DFT (PBEsol) run on CaZrO3 in R3c finished: crystallographic density Dx = 4.56 g cm⁻³; vs expt.: CaZrO3 (perovskite type, Pnma): density 4.621 g/cm³ (X-ray cell volume)
r2SCAN meta-GGA run on BaTbMn2O5 in P4/mmm finished: crystallographic density Dx = 6.96 g cm⁻³, E_compound − E_competing phases = -48 meV/atom, electronic density of states at the Fermi level N(EF) = 0.08 per eV per atom
phonons alone in PBEsol, at 300 K run on Pt2InAs in P-6m2 finished: electron MFP at room temperature = 6.6 nm
r2SCAN+rVV10 run on HfZrSe4S2 in Pm finished: magnetic moment per atom = 0.00 μ_B/atom
derived from G0W0 from r2SCAN (with r2SCAN's spin-orbit coupling added) run on Cs2GaBiH2 in Imm2 finished: computed absolute difference between the G0W0+SOC band gap and 1.7 eV = 0.30 eV
r2SCAN+rVV10 run on Rb2NiBr6 in I4/mmm finished: crystallographic density Dx = 4.48 g cm⁻³, E_compound − E_competing phases = 78 meV/atom, cohesive energy = 2.80 eV atom⁻¹
PBEsol, for one domain at 0 K run on NaSrBrCl2 in P63mc finished: absolute value of the piezoelectric charge constant d33 along the c axis = 53.6 pC/N
anisotropic Eliashberg theory in r2SCAN run on Zr2ReTc3 in Cmcm finished: anisotropic Migdal–Eliashberg critical temperature Tc calculated with r²SCAN = 10.7 K
r2SCAN+U run on Li7Mn2O6F3 in R-3 (remark: the magnetic order is undecided) finished: max. atomic moment = 2.61 μB, magnetic polarization J = 0.48 T, FM stabilisation energy against the most favourable competing order = 0.0 meV per magnetic atom
anisotropic Eliashberg theory in PBEsol run on PtCuAl4 in P4/mmm finished: superconducting critical temperature Tc (anisotropic Migdal–Eliashberg) = 0.0 K
HSE06 hybrid DFT run on rock-salt GeSe finished: computed Eg (direct) = 0.10 eV; vs expt.: GeSe (Pnma): smallest direct gap 1.15 eV (single crystal, room-temperature absorption)
r2SCAN meta-GGA run on CoAlV2O8 in Cm finished: crystallographic density Dx = 4.12 g cm⁻³, E_compound − E_competing phases = 31 meV/atom, cohesive energy = 5.76 eV atom⁻¹
r2SCAN, of the electrons alone, at long wavelengths run on KAgTe in P4/nmm finished: optical anisotropy Δn = 0.290, real part of the refractive index = 2.443
r2SCAN meta-GGA run on PdCdSb in F-43m finished: width of the photon-energy range with indefinite permittivity = 0.00 eV, C* value in CIELAB colour space = 17, L* = 71, CIE a* = 5, CIE 1976 colour parameter b* = -16, plasma energy (minimum over polarisation directions) = 6.29 eV
HSE06 hybrid DFT run on CuScTe2 in P63mc finished: average volume per atom = 26.6 Å³/atom
DFT (PBEsol) run on KPdPb in P21/m finished: intrinsic resistivity at 300 K = 57.5 μΩ cm